[PBE] PtPd3Si4 (space group Pm), ε_biax = +1.2% in the (010) plane: average volume per atom = 15 Å3/atom
[MACE-MPA-0 (machine-learned potential)] MgSnCSe (space group R3m), -0.8% uniaxial strain along [11-20]: average volume per atom = 22 Å3/atom
[PET-MAD-S 1.6 (machine-learned potential)] ordered Hf0.5Zr0.5C (space group P4/mmm): average volume per atom = 13 Å3/atom
[PBE] RbO3I (space group R3m): average volume per atom = 20 Å3/atom [expt.: RbO3I (Pm-3m): volume 18.47 Å³/atom (diffraction)]
[PBE] SnSiGeAs4 (space group P2), -1% biaxial strain in the (001) plane: average volume per atom = 25 Å3/atom
[PBE+U] Mn2SiO5 (space group Cmc2_1): average volume per atom = 11 Å3/atom
[PET-OMAD-S (machine-learned potential)] ordered MgS0.5Se0.5 (space group P3m1): average volume per atom = 24 Å3/atom
[PET-MAD-S 1.6 (machine-learned potential)] Ga6SbPTe4 (space group C2/m): average volume per atom = 23 Å3/atom
[PET-OMAD-S (machine-learned potential)] TiRuTe (space group F-43m), ε_biax = +3% in the (111) plane: average volume per atom = 19 Å3/atom
[GFN1-xTB (tight binding)] In2Ga2As3Sb (space group R3m), under uniaxial strain of -0.75% in the [0001] direction: average volume per atom = 27 Å3/atom
[WC] rock salt CaTe (space group Fm-3m), under uniaxial strain of -2% in the [001] direction: average volume per atom = 31 Å3/atom [expt.: unstrained CaTe (Fm-3m): volume 31.93 Å³/atom (diffraction)]
[PBE] rutile-type ZrO2, ε_biax = -2.4% in the (100) plane: average volume per atom = 13 Å3/atom [expt.: unstrained ZrO2 (P21/c): volume 11.70 Å³/atom (diffraction)]
[PBEsol] D022 NbPd3: average volume per atom = 15 Å3/atom [expt.: volume 14.90 Å³/atom (diffraction)]
[PBEsol] ThAu (space group Cmcm), ε_biax = +1.5% in the (001) plane: average volume per atom = 25 Å3/atom
[r²SCAN] PbHgTe2 (space group P3m1): average volume per atom = 41 Å3/atom
[PBE] MgCdAl4O8 (space group F-43m), ε_biax = -1.5% in the (001) plane: average volume per atom = 10 Å3/atom